Computed values

We ran PET-OMat-S (machine-learned potential) on Pt2Cu3 (space group R-3m) (remark: without LO-TO splitting) and found that its top zone-centre optical mode is 247 cm⁻¹.
When ordered Cd<sub>0.75</sub>Hg<sub>0.25</sub>Te (space group P-43m, cubic) ((001)-plane biaxial strain: +1%) is calculated with BLYP, the V/N is 39 Å³/atom.
When ScH2F (space group P4/mmm) is calculated with SCAN, the calculated energy band gap is 2.7 eV.
When a nanosheet of MoVSe<sub>4</sub> is calculated with LDA, the E<sub>vac</sub> − E<sub>F</sub> is 5.7 eV.
We ran SevenNet-l3i5 (machine-learned potential) on bcc tin (space group Im-3m, cubic) and found that its second-order elastic constant C<sub>11</sub> is 41.36 GPa, its second-order elastic constant C<sub>12</sub> is 48.53 GPa and its second-order elastic constant C<sub>44</sub> is 6.39 GPa.
When δ3-molybdenum mononitride ([0001] axis strained uniaxially by +0.75%) is calculated with PET-MAD-S 1.6 (machine-learned potential), the strain energy E<sub>s</sub> is 0.625 meV per atom and the tension-positive uniaxial stress is 2.808 GPa.
When Ti4CN3 (space group R-3m) (-1.5% biaxial strain in the (0001) plane) is calculated with PBEsol, the strain along the (0001) plane normal is 0.940 %.
When SnMg3Hf4O12 (space group Im-3) is calculated with PBEsol (remark: doubtful), the hole eff. mass (directional harmonic avg.) is 9.335 mₑ.
We ran LDA on InBNP (space group P-6m2, hexagonal) (remark: without LO-TO splitting) and found that its top zone-centre optical mode is 765 cm⁻¹.
When SnCdTe<sub>2</sub> (space group P-6m2, hexagonal) is calculated with rev-vdW-DF2, the D(E) averaged from about 0.2 eV below to about 0.2 eV above E<sub>F</sub> is 0.270 states/eV per atom.
When lead metastannate (space group P4mm, tetragonal) is calculated with PBE, the V/N is 14 Å³/atom. Measurements on PbSnO3 (Fd-3m) find a volume of 15.39 Å³/atom (diffraction).
When HfSiC<sub>2</sub> (space group P6<sub>3</sub>mc, hexagonal) is calculated with AM05, the hole eff. mass (directional harmonic avg.) is 0.391 mₑ.
We ran vdW-DF-C09 on a nanosheet of phosphorus and found that its lowest ω<sub>opt</sub>(Γ) (< 0 if imaginary) is 111.2 cm⁻¹.
We ran PBE on In<sub>2</sub>Ga<sub>2</sub>AlP<sub>5</sub> (space group R3m, rhombohedral) (0.5 GPa) and found that its lattice parameter a is 4.013 Å, its c-axis length is 49.30 Å, its crystallographic density D<sub>x</sub> is 3.992 g/cc, its mean distance to the closest neighbouring atom is 2.413 Å, its min. Ga–1NN distance is 2.371 Å and its longest Ga bond length in the first coordination shell is 2.435 Å.
When KBeN (space group Cmce, orthorhombic) is calculated with PBEsol, the lowest ω<sub>opt</sub>(Γ) (< 0 if imaginary) is 79.49 cm⁻¹.
When Sc<sub>5</sub>Ru<sub>3</sub> (space group P6<sub>3</sub>/mcm, hexagonal) is calculated with PBE, the crystallographic density D<sub>x</sub> is 5.752 g/cc, the mean distance to the closest neighbouring atom is 2.702 Å, the lattice parameter a is 7.757 Å, the c-axis length is 5.850 Å and the average of the 11 shortest interatomic distances from the Ru site is 2.923 Å.
We ran revPBE on a nanosheet of YInTe<sub>2</sub>Cl<sub>2</sub> (biaxially strained in plane by +2.4%) (remark: doubtful) and found that its EA is 3.9 eV.
When Cu<sub>2</sub>CoPtAl<sub>4</sub> (space group Cmmm, orthorhombic) is calculated with MACE-MPA-0 (machine-learned potential) (remark: doubtful: it relaxed to a cell whose proportions differ from the given one's by over 8%), the V/N is 13 Å³/atom.
When ordered Rb<sub>0.5</sub>K<sub>0.5</sub>Cl (space group P4/mmm, tetragonal) (uniaxial strain ∥ [100]: +1.5%, transverse dimensions constant) is calculated with PBE, the mean distance to the closest neighbouring atom is 3.277 Å, the min. K–1NN distance is 3.277 Å and the longest K bond length in the first coordination shell is 3.302 Å.
When HfNi<sub>6</sub>Ge<sub>3</sub>Si<sub>3</sub> (space group P-6m2, hexagonal) is calculated with SCAN, the D(E) averaged from about 0.4 eV below to about 0.4 eV above E<sub>F</sub> is 0.522 states/eV per atom.
When nickel monoboride (space group P6<sub>3</sub>/mmc, hexagonal) is calculated with PET-OMat-S (machine-learned potential) (remark: without LO-TO splitting), the top zone-centre optical mode is 1106 cm⁻¹.
We ran MACE-MPA-0 (machine-learned potential) on Ta<sub>2</sub>MoWSi<sub>8</sub> (space group C222, orthorhombic) (remark: without LO-TO splitting) and found that its top zone-centre optical mode is 371 cm⁻¹.
We ran PBE on Cd<sub>2</sub>AgZn (space group Fm-3m, cubic) and found that its V/N is 19 Å³/atom.
We ran PBEsol on Ga5AlP2As4 (space group R3) and found that its lattice parameter a is 6.822 Å, its c-axis length is 19.48 Å, its crystallographic density D<sub>x</sub> is 4.677 g/cc, its mean distance to the closest neighbouring atom is 2.397 Å, its min. Ga–1NN distance is 2.373 Å and its longest Ga bond length in the first coordination shell is 2.462 Å.